Cu2MgSiSeS3 (Cm) by DD-r2SCANH with spin-orbit coupling -> excess of the least direct gap over the band gap by DD-r2SCANH 0.00 eV
monoclinic ZrAg$_3$F$_7$ (Cm, monoclinic) by r2SCANh -> magnetic moment 0.00 μB/atom
cubic Mg$_3$N$_2$ (magnesium nitride) (Pn-3m, cubic) by r2SCAN -> magnetic moment 0.00 μB/atom
monoclinic C$_6$H$_{14}$N$_4$ (C2/c, monoclinic) by r2SCAN+rVV10 -> magnetic moment 0.00 μB/atom
monoclinic Be$_2$Si$_2$AsP$_3$ (C2, monoclinic) by HSE06 -> calculated band gap 1.66 eV
orthorhombic GaMg$_2$SbN$_4$ (Pmn2$_1$, orthorhombic) by derived from r2SCAN and from the RPA on the volume (on r2SCAN's orbitals) -> shrinkage by the RPA -0.1 %
zinc-blende aluminium phosphide by a photovoltaic cell's simulation (drift-diffusion, with HSE06's gap and AMSET on r2SCAN's bands) -> cell efficiency in sunlight 0 %
orthorhombic GaCaAs(103) surface (Pnma, orthorhombic) by r2SCAN -> surface energy 0.70 J/m2
tetragonal CoNb$_4$Si(101) surface (P4/mcc, tetragonal), no spin by r2SCAN -> work function 4.09 eV
orthorhombic TlAuCa (Pnma, orthorhombic) by r2SCAN -> volume 24.7 Å³/atom
monoclinic GaBeTa (C2/m, monoclinic) by r2SCAN -> volume 13.2 Å³/atom
hedenbergite (FeCaSi$_2$O$_6$) by r2SCAN -> bulk modulus 118 GPa, shear modulus 57 GPa, Young's modulus 147 GPa [lab value: bulk modulus = 117 GPa (monoclinic clinopyroxene, single crystal, 300 K, single-crystal XRD in diamond anvil cell), shear modulus = 61 GPa (hedenbergite, single crystal, 298 K, isotropic aggregate value)]
monoclinic Hf$_3$Ca$_2$O$_8$ (C2/m, monoclinic) by HSE06 -> calculated band gap 5.82 eV
FeB-type titanium monosilicide (Pnma, orthorhombic) by r2SCAN -> density 4.28 g/cm³, energy above competing phases -45 meV/atom, cohesive energy 5.46 eV/atom, states at Fermi level 0.24 per eV per atom [lab value: density = 4.34 g/cm³ (orthorhombic, printed as specific gravity)]
orthorhombic HfGeTe$_4$ (Cmc2$_1$, orthorhombic) by rev-vdW-DF2 -> density 7.17 g/cm³, energy above competing phases -5 meV/atom [lab value: density = 7.35 g/cm³ (orthorhombic, 113 K, X-ray density)]
Cu2O3 (R-3c) by r2SCAN+U -> volume 9.4 Å³/atom
chalcopyrite-type LiPN$_2$ by AMSET (on r2SCAN's bands) -> mobility of electrons in the cell 320.8 cm²/(V s), mobility of holes in the cell 63.4 cm²/(V s)
HP-Bi2O3 (P31c) by r2SCAN+rVV10 -> magnetic moment 0.00 μB/atom
Dy2IrGa3 (P63/mmc) by r2SCAN (remark: 4f moments left out; the magnetic order is undecided) -> largest atomic moment 0.07 μB, magnetisation 0.03 T, size of the spin polarisation at Fermi level 8 %, lead of parallel spins over the best other order 2 meV per magnetic atom
EuTi2Bi2O (P4/mmm) by r2SCAN -> largest atomic moment 6.95 μB, magnetisation 0.00 T, size of the spin polarisation at Fermi level 0.00 %, lead of parallel spins over the best other order -13 meV per magnetic atom
tetragonal Y$_2$WO$_6$ (yttrium oxytungstate) (P4$_2$/mnm, tetragonal) by the RPA on a reaction (on r2SCAN's orbitals, with some energies from r2SCAN) (remark: from its rivals) -> mean voltage with Li down to 0.05 V by the RPA 1.43 V
orthorhombic Mn$_2$TiB$_4$(110) surface (Immm, orthorhombic) by r2SCAN -> surface energy 2.79 J/m2
Fe3Rh (P4/mmm), (101) surface by r2SCAN -> surface energy 2.56 J/m2
cubic SnMn$_3$ (Fm-3m, cubic) by r2SCAN -> largest atomic moment 3.98 μB, magnetisation 0.60 T, size of the spin polarisation at Fermi level 56 %, lead of parallel spins over the best other order -154 meV per magnetic atom [lab value: SnMn3 (P63/mmc): ordered moment = 3 μB (for Mn, by neutron diffraction)]